DFT results

According to r2SCAN, CaO6 [Pmm2] has a calculated direct band gap of 1.41 eV.
At the HSE06 level, rhombohedral NaHoO₂ [R3̄m] (remark: 4f levels left out) shows a calculated direct band gap of 5.80 eV.
According to HSE06, monoclinic Mg(BrO₃)₂ [P2₁/c] has a calculated direct band gap of 6.23 eV.
According to r2SCAN+D4, POBr3 [Pnma] has a calculated direct band gap of 3.62 eV.
According to r2SCANh, tetragonal RbLaF₄ [P4/mmm] has a calculated direct band gap of 8.58 eV, a mass density of 4.56 g cm⁻³ and a formation energy ΔEcp relative to the most competing phases of 24 meV per atom.
According to r2SCAN, tetragonal KMn₂AsS [I4mm] has a calculated direct band gap of 1.27 eV.
As measured, CuSiO3 (dehydrated dioptase, R-3) has a band gap of 3.52 eV (powder, 300 K, UV-VIS reflectance). According to HSE06, orthorhombic CuSiO₃ [Pmma] has a calculated direct band gap of 4.76 eV.
When Li2GeO3 (Cmc21) is measured, the optical gap is 6.0 eV. At the PBEsol level, monoclinic Li₂GeO₃ [P2₁/c] shows a calculated direct band gap of 3.63 eV.
At the HSE06 level, tetragonal BaPbTi₂O₆ [P4mm] shows a calculated direct band gap of 3.62 eV.
At the HSE06 level, orthorhombic MoPO₄ [Cmcm] shows a calculated direct band gap of 3.50 eV and a mass density of 4.52 g cm⁻³.
At the HSE06 level, tetragonal K₂HfCl₆ [I4/m] shows a calculated direct band gap of 5.54 eV.
When CrNbO4 (alloy, P42/mnm) is measured, the band gap is 2.39 eV (UV-vis diffuse reflectance). At the r2SCAN+U level, orthorhombic CrNbO₄ [Cmmm] shows a calculated direct band gap of 0.98 eV.
At the HSE06 level, rhombohedral Mg₂ZnN₂ [R3̄m] shows a calculated direct band gap of 2.87 eV and a mass density of 3.42 g cm⁻³.
At the r2SCAN+U level, rhombohedral NiMnF₆ [R3̄] shows a calculated direct band gap of 3.00 eV.
At the HSE06 level, monoclinic BiGaO₃ [Cm] shows a calculated direct band gap of 4.00 eV.
Experimentally, ZnTa2O6 (Pbcn) has a band gap of 4.36 eV. At the HSE06 level, trirutile ZnTa₂O₆ shows a calculated direct band gap of 4.51 eV.
When PbS (rocksalt, Fm-3m) is measured, the smallest direct gap is 0.41 eV (300 K, direct). At the HSE06 level, rhombohedral PbS [R3] shows a calculated direct band gap of 2.02 eV.
At the HSE06 level, Tl2Cd3Se4 [Pmc21] shows a calculated direct band gap of 1.52 eV.
According to HSE06, Li3VS4 [I-42m] has a calculated direct band gap of 2.80 eV.
According to HSE06, orthorhombic TaI₄Br [Pmmn] has a calculated direct band gap of 2.35 eV.
According to r2SCAN+U, RbKMnCl5 [P4/mmm] has a calculated direct band gap of 1.20 eV.
According to HSE06, tetragonal Cs₅SeI₃ [P4/mmm] has a calculated direct band gap of 1.44 eV.
Measurements on LiBO2 (P21/c) find an optical gap of 7.56 eV (vacuum-UV transmission cutoff). Measurements on LiBO2 (phase not stated) find a density of 2.18 g/cm³ (298 K, monoclinic). At the HSE06 level, orthorhombic LiBO₂ [Pna2₁] shows a calculated direct band gap of 10.43 eV, a mass density of 2.89 g cm⁻³ and a formation energy ΔEcp relative to the most competing phases of -21 meV per atom.
At the r2SCAN+U level, orthorhombic Rb₂FeF₅ [Pnma] shows a calculated direct band gap of 3.90 eV.
According to HSE06, rhombohedral YBe₃As₃ [R3̄] has a calculated direct band gap of 1.48 eV.
At the HSE06 level, NaLi2VO4 [I-42m] shows a calculated direct band gap of 5.50 eV.
At the HSE06 level, tetragonal KHfReO₆ [P4/nmm] shows a calculated direct band gap of 2.34 eV.
According to HSE06, tetragonal NaLaTiO₄ [I4mm] has a calculated direct band gap of 3.89 eV, a mass density of 5.08 g cm⁻³ and a formation energy ΔEcp relative to the most competing phases of 44 meV per atom.
According to HSE06, orthorhombic CsCdAuS₂ [Cmme] has a calculated direct band gap of 3.32 eV.
At the HSE06 level, tetragonal Li₂FeAuAs₂ [P4̄m2] shows a calculated direct band gap of 1.14 eV.
According to HSE06, SrAgSb [P63/mmc] has a calculated direct band gap of 0.96 eV.
According to HSE06, orthorhombic SiH₂BrF [Cmc2₁] has a calculated direct band gap of 6.07 eV.